Task: estimate the r2SCAN meta-GGA result for CsP3Zn4 in R-3m.
Answer: ε∞ (r2SCAN) 9.28

Q: What does r²SCAN+U give for calcium ferrate(IV) in R-3c?
A: The largest atom-resolved magnetic moment is 3.48 μ_B, the μ_0M_s is 0.87 T and the modulus of the electron spin polarization P(EF) is 100 %.
Experiment gives CaFeO3 (Pnma) an ordered moment of 3.5 μB (for Fe, the larger of two Fe moments, in a spiral model, at 15 K, by neutron diffraction, on a powder).

Q: What does r2SCAN meta-GGA give for K2Li3In3O7 in P31m?
A: The volumetric mass density is 4.78 g cm⁻³, the energy relative to competing phases is 68 meV/atom and the energy of cohesion is 4.05 eV atom⁻¹.

Task: estimate the r2SCAN meta-GGA result for Fe2LaSb2 in I4/mmm.
Answer: volumetric mass density 7.19 g cm⁻³, energy relative to competing phases 231 meV/atom, energy of cohesion 4.06 eV atom⁻¹ and DOS(EF) 0.37 per eV per atom